First-principles data

| Formula | Symmetry | Case | Theory | Remark | top zone-centre optical mode [cm-1] | measured |
|---|---|---|---|---|---|---|
| CaB2Se4 | Cccm | on the lattice of CaB2S4 | PBEsol | without LO-TO splitting | 756 | - |
| ordered Mg0.75Cd0.25S | P-4m2 | - | HSE06 | without LO-TO splitting | 398 | - |
| CdHgZn5S7 | R3m | - | MACE-MPA-0+D3(BJ) (machine-learned potential) | without LO-TO splitting | 338 | - |
| double perovskite cesium sodium indium chloride | - | - | HSE06 | without LO-TO splitting | 284 | highest zone-centre phonon 292 cm⁻¹ (powder, Raman spectroscopy) |
| VIrCo | P6_3/mmc | -1.5% biaxial strain in the (0001) plane | PBEsol | without LO-TO splitting | 330 | - |
| Mo3S2SeTe3 | Cm | - | r2SCAN+D3(BJ) | without LO-TO splitting | 406 | - |
| ordered In0.6Al0.4As0.6Sb0.4 | R3m | +3% biaxial strain in the (10-10) plane | PBEsol | without LO-TO splitting | 332 | - |
| BaAu2 | P6/mmm | - | HSE06 | without LO-TO splitting | 101 | - |
| Sr2CuO4 | I4/mmm | at 4 GPa | HSE06 | without LO-TO splitting | 576 | - |
| CuAgSn8 | C222 | - | PBEsol | without LO-TO splitting | 158 | - |
| A15 Fe | Pm-3n | - | r2SCAN | without LO-TO splitting | 385 | - |
| GeIBr2 | C2/m | at 4 GPa | HSE06+D3 | without LO-TO splitting | 337 | - |
| ordered Cd0.25Hg0.25Zn0.5S | R3m | -4.5% uniaxial strain along [11-20] | HSE06 | without LO-TO splitting | 336 | - |
| Sn2PbSi | I-42d | +2% uniaxial strain along [110], other dimensions held | r2SCAN | without LO-TO splitting | 314 | - |
| Sr3Sn2O7 | Cmmm | on the lattice of Ba3Sn2O7 | PBEsol | without LO-TO splitting | 695 | - |
| Ti4N4At3Br | Fmm2 | on the lattice of Hf4N4At3Br | r2SCAN+D3(BJ) | without LO-TO splitting | 683 | - |